[HSE06] Rb4TeSeS4 in Cm: density = 3.413 g/cc, average nearest-neighbour interatomic distance = 2.748 Å, a-axis length = 10.75 Å, lattice constant b = 7.714 Å, unit-cell edge length c = 7.943 Å, lattice angle β of the conventional cell = 91.03 °
[r2SCAN] Al3CuNiIr in P4mm (remark: doubtful): ρλ product along [001] = 33.62 10⁻¹⁶ Ω m²
[BLYP] cubic Ba2BiTaO6 in Fm-3m: calculated lowest direct band-gap energy E_dir = 2.785 eV; vs experiment: Ba2BiTaO6 (R-3): band gap = 3.2 eV (film, 40 nm, optical absorption)
[PBEsol] K3AuSeS in R3c (remark: without LO-TO splitting): highest phonon wavenumber at q = 0 (without LO–TO splitting) = 343 1/cm